{"formula": "LiBeAs", "sg": "P4/nmm", "xc": "SevenNet-l3i5 (machine-learned potential)", "atomic volume [Å^3/atom]": 15, "experiment": "volume 14.57 Å³/atom (diffraction)"}
{"formula": "ordered Sr0.5Ca0.5F2", "sg": "P4/nmm", "xc": "PBE0", "calculated minimum direct band gap [eV]": 9.954}
{"formula": "rock-salt AgCl", "sg": "Fm-3m", "case": "+4.5% shear strain between [001] and [110]", "xc": "GGA-PBEsol", "remark": "without LO-TO splitting", "ω_max(Γ) [1/cm]": 124, "experiment": "unstrained AgCl (Fm-3m): highest zone-centre phonon 119 cm⁻¹ (25 K, far-infrared reflection)"}
{"formula": "SnCdSSe", "sg": "R3m", "case": "on the lattice of SnGeSSe", "xc": "GGA-PBEsol", "lowest zone-center optical phonon frequency (negative if imaginary) [1/cm]": 75.91}
{"formula": "Zr3N2", "sg": "R3m", "xc": "PET-OMat-S (machine-learned potential)", "remark": "without LO-TO splitting", "ω_max(Γ) [1/cm]": 478}
{"formula": "LiNbO3-type MgSiO3", "case": "+1.2% biaxial strain in the (0001) plane", "xc": "r²SCAN", "reciprocal of the direction-averaged inverse hole effective mass [mₑ]": 1.814}
{"formula": "Ga3N2Sb", "sg": "I-4m2", "xc": "GGA-PBEsol", "volumetric mass density [g/cm3]": 6.134, "average distance from each atom to its closest neighbor [Å]": 2.131, "lattice parameter a [Å]": 3.148, "lattice constant c [Å]": 19.61, "average distance from the N site to its 4 nearest neighbors [Å]": 1.954}
{"formula": "TiSiC2", "sg": "P63mc", "case": "at 8 GPa", "xc": "CHGNet 0.3.0 (machine-learned potential)", "lowest zone-center optical phonon frequency (negative if imaginary) [1/cm]": 15.31}
{"formula": "Ag2In", "sg": "Cm", "case": "+1.2% biaxial strain in the (001) plane", "xc": "GGA-PBE", "electronic DOS in a window of about ±0.2 eV centered on the Fermi energy [states/eV per atom]": 0.254, "strain energy [meV/atom]": 1.815, "average in-plane stress (tensile positive) [GPa]": 1.145}
{"formula": "GaPbO2", "sg": "P63/mmc", "xc": "DFT-LDA", "remark": "doubtful: it includes the strain energy of another functional's geometry", "heat of formation [eV per atom]": -1.0}
{"formula": "ScGe2SbTe5", "sg": "P3m1", "case": "-3% biaxial strain in the (0001) plane, other dimensions held", "xc": "DFT-LDA", "remark": "doubtful: the gap is so narrow that the bands may be crossed or inverted", "calculated E_gap [eV]": 0.1}
{"formula": "Sr2NbRuO6", "sg": "P4/mbm", "xc": "GGA-PBEsol", "heat of formation [eV per atom]": -2.5}
{"formula": "Ge5Si2C3", "sg": "R3m", "case": "+3.6% shear strain between [0001] and [11-20]", "xc": "GGA-PBE", "calculated E_gap [eV]": 0.0}
{"formula": "ordered Cs0.5K0.5GeBr3", "sg": "Pm", "xc": "r²SCAN", "volumetric mass density [g/cm3]": 3.623, "average distance from each atom to its closest neighbor [Å]": 2.701, "lattice parameter a [Å]": 6.199, "cell parameter along the b axis [Å]": 7.505, "lattice constant c [Å]": 8.195, "β (conventional cell) [deg]": 106.7}
{"formula": "ordered GaP0.25As0.75", "sg": "I-42m", "case": "-4.5% biaxial strain in the (001) plane, other dimensions held", "xc": "TASK", "electron band mass [mₑ]": 0.42, "experiment": "GaP0.25As0.75 (alloy, F-43m): electron mass 0.15 m_e (5.7e+18 carriers per cm³, 300 K, n-type, reflectivity and Faraday rotation)"}
{"formula": "Sr6GaN5", "sg": "P63/mcm", "xc": "MACE-MPA-0 (machine-learned potential)", "heat of formation [eV per atom]": -0.6}
{"formula": "BaEuAl8", "sg": "Cmmm", "xc": "HSE", "magnetization M [μB per atom]": 0.7}
{"formula": "Bi7Br3", "sg": "C2/m", "xc": "GGA-PBEsol", "d_min(Br–first shell) [Å]": 2.864, "d_max from Br to its first coordination shell [Å]": 3.307}
{"formula": "InGaO3", "sg": "Pnma", "xc": "GGA-PBEsol", "atomic volume [Å^3/atom]": 11, "experiment": "InGaO3 (P63/mmc): volume 11.42 Å³/atom (diffraction)"}
{"formula": "Pb3V2O7", "sg": "Ccce", "xc": "r²SCAN", "magnetization M [μB per atom]": 0.0}
{"formula": "Ba3ZrTi2O9", "sg": "P4mm", "case": "at 15 GPa", "xc": "GGA-PBEsol", "electron band mass [mₑ]": 0.58}
{"formula": "ReMoO6", "sg": "P4/mmm", "case": "+2% biaxial strain in the (001) plane, other dimensions held", "xc": "DFT-LDA", "electronic DOS in a window of about ±0.2 eV centered on the Fermi energy [states/eV per atom]": 0.159, "strain energy [meV/atom]": 21.01, "average in-plane stress (tensile positive) [GPa]": 12.33}
{"formula": "rock-salt ZnTe", "sg": "Fm-3m", "xc": "GGA-PBEsol", "remark": "doubtful", "atomic volume [Å^3/atom]": 23, "experiment": "ZnTe (F-43m): volume 28.08 Å³/atom (diffraction)"}
{"formula": "ordered Cd0.5Hg0.5Se", "sg": "P3m1", "case": "+1.5% uniaxial strain along [1-100]", "xc": "PET-OMat-S (machine-learned potential)", "lowest zone-center optical phonon frequency (negative if imaginary) [1/cm]": 27.96}